Computed values

BeCdSn2SbAs3 (Cm, #8) by DFT (PBEsol) => volume 26 A^3/atom
SnGe7C4 (P3m1), +1% uniaxial strain along [11-20] by hybrid DFT (HSE06) => calculated bandgap 0.0 eV
TiGeO4 (I-4m2, #119), -1.2% biaxial strain in the (110) plane by SG4 => volume 11 A^3/atom
TaPO5 (P4/nmm, #129) by DFT (PBEsol) => static dielectric constant 13
Ca4Bi6O13 (Amm2, #38) by DFT (PBEsol) => static dielectric constant 25
Ga2Al3PSb4 (R3m, #160), +1.5% shear strain between [0001] and [11-20] by DFT (r2SCAN) => lowest zone-centre optic mode frequency (negative when imaginary) 38.76 cm^-1
BaRaCaSeO6 (F-43m), on the lattice of BaRaCaTeO6 by r2SCAN+D3(BJ) => lowest zone-centre optic mode frequency (negative when imaginary) 95.86 cm^-1, average electronic part of the relative permittivity 3.880, long-wavelength index of refraction (isotropic average) 1.970, optical anisotropy Δn (n_e − n_o) 0.000
NbWV2Si4 (Pmm2, #25) by PET-MAD-S 1.6 (machine-learned potential) (remark: doubtful: it relaxed to a cell whose proportions differ from the given one's by over 8%) => volume 14 A^3/atom
Sc3Ru2Ir (P4/mmm, #123) by SevenNet-0 (machine-learned potential) => bulk elastic modulus 150 GPa
NaCuC2 (P4/mmm), -0.5% uniaxial strain along [100] by r2SCAN+D4 => volume 17 A^3/atom
TaIrCoNi (I-4m2, #119), on the lattice of TaIrPtNi by hybrid DFT (HSE06) => net magnetization 0.7 μB/atom
Sr4BiAs (Cmcm, #63) by r2SCAN+SOC => volume 36 A^3/atom
YGa2AlN4 (Pmm2, #25) by SevenNet-0 (machine-learned potential) (remark: without LO-TO splitting) => highest phonon wavenumber at q = 0 (without LO–TO splitting) 685 cm^-1
lithium azide (R-3m, #166) by RPA@r2SCAN => enthalpy of formation 0.0 eV per atom [expt.: LiN3 (C2/m): formation enthalpy 11 kJ/mol]
Fr2AsCl5 (I4mm, #107), +0.75% biaxial strain in the (001) plane by DFT (r2SCAN) => static dielectric constant 7
WAl5 (R32, #155), +1.2% uniaxial strain along [1-100] by EAM (force field) (remark: doubtful: it relaxed to a cell whose proportions differ from the given one's by over 8%) => volume 17 A^3/atom
Si3C (C2/m), +0.75% biaxial strain in the (001) plane by Tersoff (force field) => energy relative to the unstrained structure 1.179 meV atom⁻¹, ⟨σ_∥⟩ (tension positive) 1.720 GPa
CdLa3O (Pm-3m), +2% uniaxial strain along [110] by optB88-vdW => lowest zone-centre optic mode frequency (negative when imaginary) 65.44 cm^-1
MgZnPb2As4 (I-4) by TM => enthalpy of formation 0.0 eV per atom
Na4In2PSb (Amm2, #38), on the lattice of Na4Ag2PSb by DFT (r2SCAN) => D(E) averaged from about 0.2 eV below to about 0.2 eV above E_F 0.482 states/eV per atom
La4CSeS2 (P2/m, #10) by DFT (r2SCAN) => volume 25 A^3/atom
SnGeSeTe (R3m, #160) by DFT (PBEsol) => bulk elastic modulus 44 GPa
In2O3 (C2/m), -3% uniaxial strain along [100] by hybrid DFT (HSE06) (remark: without LO-TO splitting) => highest phonon wavenumber at q = 0 (without LO–TO splitting) 688 cm^-1 [expt.: unstrained In2O3 (cubic bixbyite, Ia-3): highest zone-centre phonon 628 cm⁻¹ (powder, 300 K, Raman scattering)]
GaAl4P2N3 (C2, #5) by SevenNet-l3i5 (machine-learned potential) => G_Hill 48.03 GPa, E_VRH 124.9 GPa, highest Γ-point phonon frequency of the simulation cell 562.3 cm^-1, energy relative to the composition-weighted average of GaAl4P5 and GaAl4N5 in their I-4 forms 211.8 meV atom⁻¹, Hill-averaged Poisson ratio 0.300, empirically estimated Vickers hardness 7.253 GPa
BaZnGa2Al (I-4m2, #119), +2% uniaxial strain along [001], other dimensions held by hybrid DFT (HSE06) => D(E) averaged from about 0.2 eV below to about 0.2 eV above E_F 0.267 states/eV per atom, energy relative to the unstrained structure 2.509 meV atom⁻¹, uniaxial stress σ (positive in tension) 1.732 GPa
BaCa2P2 (P-3m1), +3% uniaxial strain along [11-20] by DFT (PBEsol) => static dielectric constant 16
sodium hydrosulfide (P21/m, #11) by SevenNet-l3i5 (machine-learned potential) => volume 17 A^3/atom
Li2TlAsTe4 (I-42m, #121) by DFT (LDA) (remark: doubtful: it relaxed to a cell whose proportions differ from the given one's by over 8%) => enthalpy of formation -0.3 eV per atom
NiWF6 (R-3, #148) by MACE-MPA-0 (machine-learned potential) => bulk elastic modulus 27 GPa
InCuHfSe3 (Cmcm, #63) by DFT (PBEsol) (remark: doubtful: the gap is so narrow that the bands may be inverted) => harmonic mean of the directional hole effective masses 0.172 m_e
CsLuS2O8 (P-3m1, #164) by r2SCAN+D3(BJ)-ATM => enthalpy of formation -2.3 eV per atom
AlSiCN (P3m1, #156), at 8 GPa by DFT (r2SCAN) => unit cell dimension a 3.056 Å, c 4.957 Å, mass per unit volume 3.359 g/cc, average nearest-neighbor distance 1.827 Å, shortest Si–X distance (X in the first shell) 1.792 Å, distance from Si to its farthest first-shell neighbor 1.849 Å